Calculations on η-TiNi₃ [P6₃/mmc] with r²SCAN-L yield an a of 5.082 Å and a c lattice constant of 8.282 Å. Experiment gives it a = 5.093, c = 8.276 Å (η, D0_24). With G₀W₀@r²SCAN, plus r²SCAN's shift by spin-orbit coupling, we obtain for Zn₂MoO₄(TeO₃) [P2₁] (at the r²SCAN equilibrium geometry) a theoretical band gap of 5.77 eV. With LDA, we obtain for hambergite (Be₂(BO₃)(OH)) (remark: of the electrons alone, at long wavelengths) a refr. index of 1.65 and a birefringence of 0.0850. Measurements on Be2(BO3)(OH) (Pbca) find a refractive index of 1.59 (hambergite, at 589 nm, mean refractive index) and a size of the birefringence of 0.072 (hambergite, single crystal, at 589 nm). Calculations on NaCl-type NaI with MS2 yield a zone-center TO phonon frequency of 112 cm-1. In experiments on it, the zone-centre TO phonon is 117 cm⁻¹ (infrared reflectivity oscillator fit). Calculations on Rb₂AgVS₄ [Fddd] (using the r2SCAN-rVV10 relaxed structure) with evGW0 yield a theoretical band gap of 3.25 eV. With HSEsol, we obtain for Pr₂Te₄O₁₁ [C2/c] (remark: 4f levels left out) a theoretical band gap of 4.66 eV. Calculations on NaCrSi₂O₆ [C2/c] with r²SCAN yield a local spin moment on Cr of 2.40 μ_B. Experiment gives NaCrSi2O6 (C2/c) an ordered moment of 2.3 μB (for Cr). With r²SCAN+rVV10, we obtain for rock salt RbCl [Fm-3m] a C33 of 46.5 GPa, a C44 of 4.4 GPa and a C66 of 4.4 GPa. In experiments on RbCl (Fm-3m), the C44 is 4.7 GPa (rock salt, single crystal). With HSEsol, we obtain for MoSi2-type OsAl₂ a formation energy per atom of -0.72 eV/atom. Calculations on A15 Nb3Pb [Pm-3n] with SCAN yield a magnetization M of 0.00 Bohr magnetons per atom. Calculations on Cu3Mg(OH)6Cl2 [P-3m1] with r²SCAN yield a cohesion energy of 3.81 eV/atom. Calculations on Pd₃P₂S₈ [P-3m1] (using the r2SCAN-rVV10 relaxed structure) with PBEsol-1/2 yield a theoretical band gap of 1.68 eV. In the lab, it shows a band gap of 2.0 eV (trigonal layered kagome, single crystal, optical transmittance). Calculations on LaOBr [P4/nmm] with r²SCAN+D4 yield a formation energy per atom of -3.33 eV/atom. Calculations on ScAg₂ [I4/mmm] with optB86b-vdW yield a formation energy per atom of -0.34 eV/atom. Calculations on NaCl-type SrSe with PET-OMAD, harmonic, on a structure that the potential relaxed and DFT didn't yield a zone-center TO phonon frequency of 135 cm-1. In experiments on it, the zone-centre TO phonon is 141 cm⁻¹. Calculations on perovskite KNiF3 [Pm-3m] with PBE0 yield a theoretical minimum direct energy gap of 7.00 eV. When it is measured, the band gap is 6.2 eV (cubic perovskite, approximate value).